DFT-PBEsol run on Ti2Mo2CN (Imm2), -4.5% biaxial strain in the (100) plane finished: average volume per atom = 11.6 Å3/atom
PET-OMAD-S (machine-learned potential) run on tetragonal AgPt3Zn2 (P4/mmm) finished: E_f = -0.38 eV atom⁻¹
PET-OMAD-S (machine-learned potential) run on tetragonal InIrTaTc (P42/mmc) finished: bulk modulus B_0 = 234 GPa
DFT-HSE06 run on orthorhombic CaCuLuS3 (Cmcm) finished: computed E_g = 2.26 eV
r²SCAN+D3(BJ) run on orthorhombic C16H8Te3 (P212121) finished: E_f = 0.17 eV atom⁻¹
HSE06+D3(BJ) run on trigonal ReS4Se2V2 (P3m1) (remark: doubtful: it includes the strain energy of another functional's geometry) finished: E_f = -0.77 eV atom⁻¹
DFT-r2SCAN run on La2CoN3 (Immm) finished: DOS within ~0.2 eV of E_F = 0.251 states/eV per atom, spin polarization around the Fermi energy = -66.65 %, maximum spin magnetic moment on a single atom = 1.580 Bohr magnetons
v2-sregTM run on AgNi2VS4 (P-42m), -1% biaxial strain in the (001) plane (remark: doubtful: the average over energy may be far from the value at the Fermi level itself, and can even change the other way) finished: DOS within ~0.2 eV of E_F = 0.610 states/eV per atom
LAK run on monoclinic BaBiO3 (C2/m) finished: computed lowest direct band-gap energy E_dir = 1.631 eV
DFT-PBEsol run on rhombohedral In2Ta3 (R-3m), under 2 GPa finished: DOS within ~0.2 eV of E_F = 0.610 states/eV per atom
SOGGA11 run on BaLaNiSbO6 (Cm) finished: net spin moment = 0.20 Bohr magnetons per atom
SCAN run on TaPd (P4/nmm) finished: average volume per atom = 16.1 Å3/atom
MEAM (force field) run on L10 FeNi, +0.75% strain applied along the [110] axis finished: strain energy = 0.167 meV atom⁻¹, uniaxial stress σ (positive in tension) = 0.624 GPa
PBE0 run on C2N2S3 (Pnma) finished: computed lowest direct band-gap energy E_dir = 4.508 eV
DFT-r2SCAN run on monoclinic AgInSn (C2/m), -2% strain applied along the [001] axis finished: DOS within ~0.2 eV of E_F = 0.439 states/eV per atom
DFT-PBEsol run on rhombohedral NiRu3Si4 (R3) finished: DOS within ~0.2 eV of E_F = 0.660 states/eV per atom
vdW-DF2 run on tetragonal AlCu3Pt4 (I4/mmm) finished: average volume per atom = 15.3 Å3/atom
RPA@r²SCAN run on monoclinic Al2N4TaZr (P2/m) finished: E_f = -1.25 eV atom⁻¹
DFT-PBEsol run on tetragonal Co5Rh4 (I4/mmm) finished: net spin moment = 1.01 Bohr magnetons per atom
DFT (LDA) run on fluorite-type germanium oxide finished: average volume per atom = 9.0 Å3/atom [experiment: GeO2 (P42/mnm): volume = 9.21 Å³/atom (diffraction)]
DFT-HSE06 run on LaZnGe (P63/mmc) finished: E_f = -0.79 eV atom⁻¹
DFT-HSE06 run on orthorhombic GaHfSb2Zr5 (Amm2), under biaxial strain of -2% in the (001) plane finished: computed E_g = 0.00 eV
DFT-HSE06 run on rhombohedral MnPtS2 (R-3m) finished: net spin moment = 0.60 Bohr magnetons per atom
SOGGA run on monoclinic C2Ge2Pb (C2/m) finished: computed E_g = 0.00 eV